DFT results

| Compound | Symmetry | System | Functional | Result | experiment |
|---|---|---|---|---|---|
| AgAuReCl6 | R3 | - | rev-vdW-DF2 | maximum local spin moment 2.215 μB | - |
| ordered W0.5Mo0.5Zn6 | R-3m, rhombohedral | -1.5% (0001) biaxial strain | PBE | maximum local spin moment 0.137 μB; energy relative to the unstrained structure 6.084 meV atom⁻¹; mean in-plane stress σ∥ (positive = tensile) -3.635 GPa | - |
| Sr4V2BiO9 (strontium vanadium bismuth oxide) | Cm, monoclinic | - | PBE+U | maximum local spin moment 1.240 μB | - |
| TiBiSc2O6 (titanium bismuth scandium oxide) | R32, rhombohedral | - | r²SCAN | maximum local spin moment 0.422 μB | - |
| BaMnAsCl | Cm, monoclinic | (001)-plane biaxial strain: +3.6%, cell clamped out of plane | vdW-DF-C09 | maximum local spin moment 4.269 μB; energy relative to the unstrained structure 22.25 meV atom⁻¹; mean in-plane stress σ∥ (positive = tensile) 3.326 GPa | - |
| GdScO3 (gadolinium scandium oxide) | P3m1, trigonal | - | revPBE | maximum local spin moment 6.950 μB | - |
| La4Mn3O10 (lanthanum manganese oxide) | I4/mmm, tetragonal | - | PBE+U | maximum local spin moment 4.220 μB | - |
| spinel ZnCr2S4 | Fd-3m, cubic | - | HSE06 | maximum local spin moment 2.842 μB | - |
| ScFe10Si2 | Immm | - | PBE | maximum local spin moment 2.370 μB | - |
| CdCl2-type NiCl2 | - | -2% (0001) biaxial strain | LDA | maximum local spin moment 1.398 μB; energy relative to the unstrained structure 6.424 meV atom⁻¹; mean in-plane stress σ∥ (positive = tensile) -2.999 GPa | unstrained NiCl2 (R-3m): ordered moment 2.11 μB (for Ni) |
| Li6Mn5O12 | C2 | - | PBE+U | maximum local spin moment 3.770 μB | - |
| CuPbF6 (copper lead fluoride) | P-1, triclinic | sheared by +0.75% between the [001] and [100] axes | r²SCAN | maximum local spin moment 0.848 μB | - |